Computed values

Formula, Symmetry, System, observed, Functional, Remark, Result
ordered SnS0.25Se1.5Te0.25, P3m1, +4.5% uniaxial strain along [11-20], -, rVV10, -, mean atomic volume 27.6 Å^3/atom
NiLiO6I, P312, -, -, PBEsol, -, bulk elastic modulus 73 GPa
rubidium tetrafluoromanganate(II), Fmmm, -, -, LDA, -, largest local spin magnetic moment μ_spin 4.081 μ_B
S2I, C2/m, -, -, rev-vdW-DF2, -, "ρ_calc 3.939 g cm⁻³; mean NN distance 2.411 angstrom; unit-cell parameter a 13.53 angstrom; unit-cell parameter b 3.603 angstrom; lattice constant c 7.142 angstrom; ∠(a, c) of the conventional cell 112.3 degrees"
ordered Mo0.5W0.5O3, P4mm, -, -, r2SCAN, -, unit-cell parameter a 5.296 angstrom; lattice constant c 4.013 angstrom; ρ_calc 5.544 g cm⁻³; mean NN distance 1.811 angstrom; longest Mo bond length in the first coordination shell 1.893 angstrom
InCu3SrS4, Ama2, -, -, AM05, -, theoretical minimum direct band gap 0.875 eV
BaVCoP2, I-4m2, -, -, MACE-MPA-0 (machine-learned potential), without LO-TO splitting, maximum zone-center phonon frequency (no LO-TO splitting) 352 cm-1
Cu2Mg3Ca2, C2/m, -, -, PET-OMat-S (machine-learned potential), without LO-TO splitting, maximum zone-center phonon frequency (no LO-TO splitting) 253 cm-1
Cs2MoF5, P4/mmm, -, -, HSE06, -, largest local spin magnetic moment μ_spin 2.582 μ_B
Al5NiCo4, P4/mmm, -, -, PET-OMat-S (machine-learned potential), without LO-TO splitting, maximum zone-center phonon frequency (no LO-TO splitting) 388 cm-1
AuTa4, I4/m, -, -, PBEsol, -, bulk elastic modulus 209 GPa
ordered Ga0.625Al0.375Bi, R3m, -, -, PET-OMAD-S (machine-learned potential), -, "elastic modulus C44 15.63 GPa; Hill-averaged Poisson ratio 0.303; speed of sound (longitudinal, polycrystalline) 3.069 km/s; aggregate shear-wave velocity VS 1.630 km/s; θD^el 171.2 K"
ordered In0.8Ga0.2P0.6As0.4, Cm, -, -, B1WC, -, theoretical minimum direct band gap 1.068 eV
8H-ZnS, P63mc, "+2.4% biaxial strain in the (11-20) plane, other dimensions held", "unstrained ZnS (8H, P63mc): band gap 3.83 eV", N12, -, theoretical electronic band gap 2.14 eV
KVSe2, P63/mmc, -, -, r2SCAN, -, θD^el 343.4 K
NpPt, Cmcm, +1% biaxial strain in the (001) plane, -, LDA, -, net magnetic moment μ 1.90 μ_B/atom
Al6Cu3Ni2Co, Pm, +1.5% biaxial strain in the (001) plane, -, PET-OMat-S (machine-learned potential), -, mean atomic volume 12.7 Å^3/atom
W7Al, P4/mmm, -, -, LDA, -, mean atomic volume 15.3 Å^3/atom
Sr3MoO6, P21/c, -, -, PBEsol, -, mean atomic volume 14.5 Å^3/atom
Co2Ta, I4/mmm, -, -, HSE06, -, formation enthalpy -0.30 eV atom⁻¹
ZnIrF6, R-3, -, -, HSE06, -, largest local spin magnetic moment μ_spin 0.631 μ_B
CoMn, P-3m1, -, -, PBEsol, -, net magnetic moment μ 1.69 μ_B/atom
Ca6MoWO12, R-3, +1% uniaxial strain along [11-20], -, PBEsol, -, mean atomic volume 13.8 Å^3/atom
Sr2SeTe, P4/nmm, -, -, LDA, -, effective mass of electrons 0.20 mₑ
ordered Co2Ge0.5Si0.5, P4/mmm, on the lattice of Pt4GeSi, -, r2SCAN, doubtful, spin polarisation of the electronic states near the Fermi level -4.18 %
PdSrSb2O6, R3, -, -, rSCAN, -, formation enthalpy -1.37 eV atom⁻¹
Ti2TaGe3, Cmmm, -, -, PET-MAD-S 1.6 (machine-learned potential), -, bulk elastic modulus 130 GPa
hexagonal diamond silicon, -, +0.75% shear strain between [11-20] and [0001], unstrained Si (Fd-3m): electron mass 0.26 mₑ (a conductivity mass), mBJ, doubtful, effective mass of electrons 0.30 mₑ
PdAuAl2, P4/mmm, -, -, r2SCAN, -, formation enthalpy -0.60 eV atom⁻¹
AlY3La4O12, P-1, -1.2% biaxial strain in the (100) plane, -, r2SCAN, -, theoretical electronic band gap 4.76 eV
hexagonal SnTi3, -, -, -, LDA, "doubtful: the average over energy may be far from the value at the Fermi level itself, and can even change the other way", N(E) within ~0.2 eV of EF 1.130 states/eV per atom
ordered Ba2.5Sr1.5CaZn, I4mm, I4mm order with 29% unlike pairs, -, r2SCAN, -, mean atomic volume 48.3 Å^3/atom